First-principles data

At the PET-MAD-S 1.6 (machine-learned potential) level, the (110) facet of Li2PtGa (F-43m, No. 216) (8.5 Å slab) shows a surface energy per unit area of 1.0 J m⁻².
At the PW91 level, the (100) facet of La2Ni2Ga3Al (Cmmm, No. 65) (10.6 Å slab) shows a N(E) within ~0.2 eV of E_F of 0.955 states/eV per atom.
At the optB88-vdW level, the (11-20) facet of GaBP2 (P3m1, No. 156) (5.2 Å slab) shows an EA of 5.2 eV.
According to PET-OMAD-S (machine-learned potential), the (11-20) facet of Zr4CN3 (R-3m, No. 166) (8.2 Å slab) has a surface energy per unit area of 3.0 J m⁻².
According to r2SCAN meta-GGA, a (001) film of PtGa (about 8 Å thick) has a vacuum work function of 4.7 eV.
At the DFT (PBEsol) level, RbCaF3 (Pm-3m, No. 221) shows a computed largest E_g near the Fermi energy of 6.516 eV and a computed occupied-unoccupied gap of 6.516 eV. In the lab, RbCaF3 (Pm-3m) shows a band gap of 10.8 eV (perovskite, impurity luminescence excitation spectrum).
According to MACE-MPA-0 (machine-learned potential), a neutral S vacancy (site 3 of 6) in Cd5HgS6 (Pm) (24-atom cell, from the pure elements) has a ΔE_f of 1.7 eV.
At the DFT (PBE) level, the neutral Cu self-interstitial in PtCuAl3 (P-3m1, No. 164) (supercell of 30 atoms) shows a N(E) within ~0.4 eV of E_F of 0.224 states/eV per atom.
At the DFT-LDA level, Cd3InGaSnO8 (Cm) shows a density of 6.938 g/cm3, an avg. NN distance r_NN of 2.039 Å, a lattice parameter a of 18.10 Å, a b lattice parameter of 3.358 Å, a cell length c of 6.094 Å and a lattice parameter β (conventional cell) of 96.78 degrees.
According to r2SCAN meta-GGA, neutral antisite In on the Sb sublattice (site 2 of 7) in In6GaSb7 (R3m, No. 160) (supercell size: 42 atoms, reference: pure elements) (remark: doubtful: it includes the strain energy of another functional's geometry) has a ΔE_f of 1.5 eV.
At the r2SCAN meta-GGA level, a Te atom occupying an As lattice site (next to 2 Al and 2 In) in In2AlAs3 (I-4m2, No. 119) (doped with 16.7% tellurium) shows a cell length c of 18.29 Å, a mean dopant–neighbour distance over the 4 closest atoms of 2.853 Å and a relative change in volume per atom of 6.562 %.
According to DFT (PBE), the (110) facet of ordered Sc0.5In0.5N (P4/mmm, No. 123) (9.1 Å slab) has an ionisation energy of 3.8 eV.
According to DFT-LDA, a Cl atom occupying a Se lattice site (site 3 of 4) in a sheet of Ta3CrSe8 (site fraction 1/24) has a lattice parameter a of 3.405 Å, a b lattice parameter of 11.61 Å, a distance between the outermost atomic planes of 3.412 Å, a mean dopant–neighbour distance over the 3 closest atoms of 2.621 Å and a relative change in area per atom of 0.465 %.
According to GW (G₀W₀@PBEsol), ordered MgS0.5Se0.5 (P-4m2, No. 115) has a computed E_g of 4.2 eV.
At the DFT (PBE) level, Ba3SrZr4O12 (Pm, No. 6) shows a ΔE_f of -3.3 eV per atom.
At the DFT (PBEsol) level, BaSrNiWO6 (F-43m, No. 216) shows a max. Γ phonon freq. (computed cell) of 812.7 cm⁻¹ and a maximum site-projected spin moment of 1.577 Bohr magnetons.
At the HSE06@PBE level, the (10-10) facet of ordered Mg0.5Zn0.5O (R-3m, No. 166) (5.3 Å slab) shows a computed E_g of 2.7 eV. In experiments on Mg0.5Zn0.5O (alloy), the band gap is 4.5 eV (film, metastable solid solution).
According to r2SCAN+rVV10, a freestanding sheet of BiSbS3 (R3m, No. 160) (1 layer thick) (remark: doubtful) has an EA of 5.1 eV.
According to r2SCAN+D3(BJ)-ATM, vacancy-ordered double perovskite Rb2SnCl6 has an atomic volume of 28 Å³ per atom. When it is measured, the volume is 28.94 Å³/atom (diffraction).
According to DFT (PBEsol), MoRh (R-3m, No. 166) (-1% in-plane biaxial strain, (0001)-oriented (pseudocubic {111})) has a lattice parameter a of 2.694 Å and a cell length c of 13.53 Å.
At the optB88-vdW level, a freestanding sheet of IrAsI (P3m1, No. 156) (4-layer) (remark: doubtful) shows a vacuum work function of 4.4 eV.
At the DFT-LDA level, a freestanding sheet of SnSSe (C2/m, No. 12) (1 layer thick) shows a cleavage energy E_cl of 0.2 J m⁻².
According to RPBE, ordered Hf0.75Zr0.25O2 (P-4m2, No. 115) has a computed largest E_g near the Fermi energy of 4.517 eV and a computed occupied-unoccupied gap of 4.517 eV.
According to vdW-DF-C09, the (10-10) facet of L11 NiCu (5.0 Å slab) (remark: doubtful: it includes the strain energy of another functional's geometry) has a surface energy per unit area of 2.9 J m⁻².
At the GFN1-xTB (tight binding) level, a neutral Ge-site vacancy in GeSi4C (P3m1, No. 156) (supercell of 24 atoms) shows a N(E) within ~0.4 eV of E_F of 0.409 states/eV per atom.
According to rVV10, a freestanding sheet of Cd2AsPSe6 (R3, No. 146) (4-layer) has an avg. NN distance r_NN of 2.413 Å, a distance between the outermost atomic planes of 23.84 Å and an avg. interlayer spacing of 6.725 Å.
According to DFT (PBEsol), MgCdZr2Ni4In2 (Amm2, No. 38) has a ΔE_f of -0.3 eV per atom.
At the PET-OMat-S (machine-learned potential) level, the (110) facet of CoAuAgGa (P4mm, No. 99) (8.2 Å slab) shows a surface energy per unit area of 0.9 J m⁻².
At the PET-OMat-S (machine-learned potential) level, ordered Mg0.25Hg0.75Te (P-43m, No. 215) shows an atomic volume of 36 Å³ per atom.
According to DFT (PBEsol), Sr2SnS4 (Ama2, No. 40) has a lattice parameter a of 9.946 Å, a b lattice parameter of 10.25 Å and a cell length c of 7.209 Å. Measurements on Sr2SnS4 (Ama2) find a = 9.977, b = 10.311, c = 7.243 Å (diffraction, on the paper's own axes).
At the DFT (PBE) level, the (001) facet of rock-salt InN (7.1 Å slab) shows an avg. NN distance r_NN of 2.334 Å, a film thickness (nucleus to nucleus) of 4.668 Å and a separation of the closest pair of atoms of 2.333 Å.
According to PBE+D3(BJ), a neutral Br-site vacancy in α-TiNBr (Pmmn, No. 59) (supercell of 24 atoms) (remark: doubtful) has a total spin magnetic moment of the cell of 0.090 Bohr magnetons and a maximum site-projected spin moment of 0.011 Bohr magnetons.